Co1 Y1 Zn4 in P6̄m2 / r2SCAN / E_f: -0.26 eV atom⁻¹
Rb4Ba6Ni5Ir5O30 in R-3m, (01-12) surface / r2SCAN / surface formation energy: 0.61 J/m^2
Ruddlesden-Popper Sr2HfO4 in I4/mmm / derived from the RPA on formation and cohesion (on r2SCAN's orbitals) / RPA formation energy per O atom: -6.05 eV
Al1 O4 Sb1 Sr1 in P1̄ / r2SCAN / mean atomic volume: 14.7 Å³/atom
Mo1 O4 Sn1 in P2₁3, no spin / r2SCAN+U+rVV10 / crystal density: 4.95 g/cm³
YPtSn in Pnma / r2SCAN / net magnetic moment μ: 0.00 μB per atom
Mo2 N4 Ni3 in C2/m / r2SCAN / crystal density: 8.08 g/cm³ / energy relative to competing phases: 261 meV/atom / cohesive energy per atom: 4.96 eV atom⁻¹ / total density of states (TDOS) at E_F: 0.21 per eV per atom
Cs2Hg2TeS2 in Amm2 / r2SCAN+rVV10 / crystal density: 4.78 g/cm³ / energy relative to competing phases: 95 meV/atom / cohesive energy per atom: 2.40 eV atom⁻¹
Ge2 Mg2 O6 in Pmma / r2SCAN / mean atomic volume: 13.8 Å³/atom [measured: Ge2 Mg2 O6 (C2/c): volume 10.88 Å³/atom (293 K, diffraction)]
Be4 Ca1 Mg1 P4 in I4̄m2 / HSE06 / calculated smallest direct gap: 1.59 eV
C1 O6 Pt1 Sn1 in P2₁ / r2SCAN+rVV10 / mean atomic volume: 11.9 Å³/atom
Cu2 La1 O4 in C2/c / r2SCAN+U / calculated smallest direct gap: 0.43 eV
S5 Sc2 Ta1 in P1̄ / r2SCAN+rVV10 / mean atomic volume: 21.0 Å³/atom
P5 Pd3 Ru1 in P2₁/c / r2SCAN+rVV10 / crystal density: 6.82 g/cm³ / energy relative to competing phases: 68 meV/atom / cohesive energy per atom: 4.70 eV atom⁻¹ / total density of states (TDOS) at E_F: 0.18 per eV per atom
Cr1 Cs8 F1 N9 O5 in P1 / HSE06 / calculated smallest direct gap: 2.02 eV / calculated electronic band gap E_g with SOC included: 2.01 eV
Mn1 Na1 O2 in I4₁/amd / r2SCAN+U / highest magnetic moment on any atom: 3.35 μB / saturation magnetic polarisation J_s: 0.00 T / energy of the lowest non-ferromagnetic order relative to the ferromagnetic state: -45.5 meV per magnetic atom [measured: Mn1 Na1 O2 (C2/m): ordered moment 2.92 μB (for Mn, neutron powder diffraction)]
C4 Mn1 Ti3 in Pm3̄m / r2SCAN / crystal density: 5.19 g/cm³ / energy relative to competing phases: 110 meV/atom / cohesive energy per atom: 6.61 eV atom⁻¹ / total density of states (TDOS) at E_F: 0.10 per eV per atom
MnNi4Al6 in Immm / PBEsol / shear modulus: 86 GPa / Young's modulus E: 217 GPa
Ge1 O4 Sn1 in P2₁/c / r2SCAN+rVV10 / mean atomic volume: 10.6 Å³/atom
O8 Tc1 Te3 in Ia3̄ / r2SCAN / net magnetic moment μ: 0.00 μB per atom
Ba1 I8 Rb6 in Fm3̄m / r2SCAN / E_f: -1.79 eV atom⁻¹
Co2 Li1 Rh1 in P3̄m1 / r2SCAN (remark: the magnetic order is undecided) / net magnetic moment μ: 1.03 μB per atom
Fe1 Mn1 N2 in P4̄m2 / PBEsol / mean atomic volume: 9.2 Å³/atom
SrTiC in C2/m / r2SCAN (remark: the magnetic order is undecided) / net magnetic moment μ: 0.10 μB per atom